Calculated properties

Within HSE06, CaTe₃O₈ (space group #15) is found to have a calculated E_gap of 3.69 eV.
LaIn₁₇Al₆O₃₆ (space group #1) was studied in r²SCAN, where its calculated E_gap equals 2.41 eV.
Ca₂GdRuO₆ (space group #12) was studied in HSE06, where its calculated E_gap equals 2.38 eV.
MgFeGaO₄ (space group #74) was studied in HSE06, where its calculated E_gap equals 3.04 eV.
Y2ScN3 (space group P-3m1) was studied in QSGW, where its calculated E_gap equals 1.69 eV.
Measurements on Li2GeTeO6 (R3) find a band gap of 4.65 eV (powder, diffuse reflectance). Li₂GeTeO₆ (space group #146) was studied in HSE06, where its calculated E_gap equals 5.41 eV.
Within HSE06, LiNdTiO4 (space group P4/nmm) (remark: 4f levels left out) is found to have a calculated E_gap of 4.07 eV.
Within G0W0 with spin-orbit coupling, InSbSe (space group #6) is found to have a calculated E_gap of 1.59 eV.
In the lab, B6As (R-3m) shows a band gap of 3.47 eV (0 K, photoluminescence at 8-294 K). B6As (space group R-3m) was studied in G0W0 with spin-orbit coupling, where its calculated E_gap equals 3.57 eV.
Within HSE06, Ba₂Ag₂Te₃ (space group #12) is found to have a calculated E_gap of 1.92 eV.
antiperovskite Na₃OBr was studied in HSE06, where its calculated E_gap equals 3.38 eV.
CrB-type ScGa was studied in HSE06, where its calculated E_gap equals 0.00 eV.
Ba₇NiTa₁₆O₄₈ (space group #8) (spin-unpolarized) was studied in B3LYP, where its calculated E_gap equals 2.88 eV.
Ba₃As₂O₆ (space group #166) (spin-unpolarized) was studied in r²SCAN, where its calculated E_gap equals 3.30 eV.
RbY(SeO₄)₂ (space group #82) was studied in HSE06, where its calculated E_gap equals 5.50 eV.
In the lab, NiWO4 (P2/c) shows a band gap of 2.97 eV (wolframite). NiWO₄ (space group #13) was studied in HSE06, where its calculated E_gap equals 4.09 eV.
Within HSE06+D3, Ga₃SiCN₃ (space group #31) is found to have a calculated E_gap of 3.67 eV.
Within HSE06, SmIO₅ (space group #15) (remark: 4f levels left out) is found to have a calculated E_gap of 3.18 eV.
Within r²SCAN, Ga₂Al₄O₉ (space group #165) is found to have a calculated E_gap of 5.52 eV.
Within r2SCANh, Li₄CaP₂ (space group #166) is found to have a calculated E_gap of 1.94 eV.
PtSnO₄ (space group #109) was studied in DD-r2SCANH with spin-orbit coupling, where its calculated E_gap equals 2.75 eV.
Pd2SnTe (space group P-6m2) was studied in r2SCAN+rVV10, where its calculated E_gap equals 0.00 eV.
Within HSE06, Hg₃SeS₂ (space group #5) is found to have a calculated E_gap of 2.09 eV.
Within r2SCANh, BaSrO2 (space group R-3m) is found to have a calculated E_gap of 3.80 eV.